We ran rVV10 on Sb substituting for Nb in NbMoSe2Te2 (space group P-6m2) (1 in 4) (remark: doubtful) and found that its mean density of states in a window of roughly ±0.4 eV centred on EF is 0.357 states/eV per atom.
We ran PBEsol on hexagonal Mo3TlSe3 (0001) (space group P6_3/m, hexagonal) (11.2 Å slab) and found that its electron work function is 4.6 eV.
We ran WC on a nanosheet of 2H-tantalum disulfide (3 monolayers) and found that its electron work function is 6.0 eV. Experiment gives TaS2 (P63/mmc) a work function of 5.6 eV.
We ran HSEsol on orthorhombic SnPb2S3 (100) (space group Immm, orthorhombic) (8.3 Å slab) and found that its ionization energy is 4.9 eV.
When orthorhombic In2AlAsSb2 (010) (space group Imm2, orthorhombic) (19.8 Å slab) is calculated with PET-OMAD-S (machine-learned potential), the E_surf is 0.4 J/m².
We ran PBE on a neutral tellurium vacancy (next to 3 Sb) in a sheet of SnScSbTe4 (28 atoms per supercell, pure elements as reference) (remark: doubtful: it includes the strain energy of another functional's geometry) and found that its formation enthalpy is 1.3 eV.
We ran LDA on rhombohedral CdZnSeTe (11-20) (space group R3m, rhombohedral) (6.3 Å slab) and found that its electron affinity is 4.0 eV.
When a nanosheet of t-barium tetrafluorostannate (1 monolayer) is calculated with PBE0@PBE, the ionization energy is 6.8 eV.
We ran LDA on MgIn (space group R-3m) and found that its mean density of states in a window of roughly ±0.4 eV centred on EF is 0.383 states/eV per atom.
We ran rev-vdW-DF2 on a sheet of brucite MgH2O2 (space group P-3m1) (2 layers) and found that its average electron effective mass is 0.80 m_0.
We ran PBE on a tin dopant on an indium site in orthorhombic indium oxyfluoride (space group Fddd, orthorhombic) (1-in-8 replacement) and found that its lattice parameter a is 7.221 Å, its b-axis length is 8.539 Å, its c lattice constant is 10.41 Å, its average distance from the dopant site to its 6 nearest neighbors is 2.132 Å and its per-atom volume change ΔV/V0 is 1.404 %.
We ran PBEsol on B2 CoFe (110) (space group Pm-3m, cubic) (7.9 Å slab) and found that its E_surf is 2.6 J/m².
When orthorhombic TaIrSi (space group Pnma, orthorhombic) is calculated with PBE, the ΔHf is -0.8 eV atom⁻¹.
We ran LDA on a zinc dopant on an aluminum site in trigonal GaAlCO (space group P3m1, trigonal) (1-in-9 replacement) (remark: doubtful: it includes the strain energy of another functional's geometry) and found that its substitutional energy is 0.5 eV.
We ran PET-OMat-S (machine-learned potential) on the (11-20) surface of SnSi2CGe2 (space group P3m1) (7.6 Å film) and found that its E_surf is 1.0 J/m².
When a neutral sodium vacancy (site 3 of 3) in trigonal Na14Mn2O9 (space group P-3, trigonal) (25-atom host supercell) is calculated with HSE06, the computed gap between the highest occupied and lowest unoccupied levels is 1.401 eV, the total spin moment per cell is 9 Bohr magnetons and the maximum local spin moment is 4.417 Bohr magnetons.
When the (001) surface of Pd2GeSi (space group P21) (5.4 Å film) is calculated with PBE, the E_surf is 0.7 J/m².
When rhombohedral Zn5S3Se2 (11-20) (space group R3m, rhombohedral) (5.7 Å slab) is calculated with LDA, the computed E_gap is 2.3 eV.
When the (10-10) surface of hexagonal InGaO3 (space group P63/mmc) (8.6 Å film) is calculated with PBEsol, the mean NN distance is 1.967 Å, the distance between the top and bottom atomic planes of the slab is 7.842 Å and the smallest interatomic separation is 1.826 Å.
We ran r²SCAN on a substitutional gallium impurity in diamond-cubic germanium (1-in-32 replacement) and found that its mean density of states in a window of roughly ±0.4 eV centred on EF is 0.135 states/eV per atom.
We ran r²SCAN+rVV10 on InCr3O4Cl4 (space group Pmm2) and found that its computed E_gap is 1.6 eV.
When tetragonal CaLaAlO4 (space group I4mm, tetragonal) is calculated with PBEsol, the cell volume per atom is 12 Å3/atom.
We ran PBEsol on tetragonal Sc2AlN3 (001) (space group I4/mmm, tetragonal) (6.5 Å slab) and found that its E_surf is 1.1 J/m².
We ran PBEsol on tetragonal PtAl4 (space group I4/m, tetragonal) and found that its computed E_gap is 0.0 eV.
We ran PBE on zincblende zinc telluride (110) (19.3 Å slab) and found that its computed E_gap is 1.7 eV. As measured, bulk ZnTe (sphalerite, F-43m) has a band gap of 2.25 eV (at Γ).
We ran r²SCAN on a neutral nitrogen self-interstitial in orthorhombic WMoN2 (space group Imm2, orthorhombic) (32 atoms per supercell, pure elements as reference) (remark: doubtful: it includes the strain energy of another functional's geometry) and found that its formation enthalpy is 3.2 eV.
We ran r²SCAN on monoclinic ZrTiSi4 (space group C2/m, monoclinic) and found that its lattice parameter a is 14.26 Å, its b-axis length is 3.616 Å, its c lattice constant is 7.231 Å, its mass density is 4.479 g/cc, its mean NN distance is 2.515 Å and its ∠(a, c) of the conventional cell is 90.09 degrees.
When Ti3CN2 (space group P-3m1) is calculated with PBE, the lattice parameter a is 3.023 Å and the c lattice constant is 7.411 Å.
We ran PBEsol on rutile molybdenum dioxide (100) (6.9 Å slab) and found that its mean density of states in a window of roughly ±0.2 eV centred on EF is 0.627 states/eV per atom, its degree of spin polarisation around EF is 13.46 % and its maximum local spin moment is 0.515 Bohr magnetons.
We ran PBE on a neutral hydrogen interstitial defect in AlB2-type hafnium diboride (space group P6/mmm, hexagonal) (24-atom host supercell) and found that its mean density of states in a window of roughly ±0.4 eV centred on EF is 0.126 states/eV per atom.
We ran r²SCAN on a boron dopant on a carbon site (next to 4 Si) in tetragonal SiGeC2 (space group P-4m2, tetragonal) (1-in-16 replacement) and found that its substitutional energy is 2.1 eV.
When MoVTe4 (space group P-6m2) is calculated with LDA, the mean density of states in a window of roughly ±0.4 eV centred on EF is 0.386 states/eV per atom, the degree of spin polarisation around EF is -16.16 % and the maximum local spin moment is 0.809 Bohr magnetons.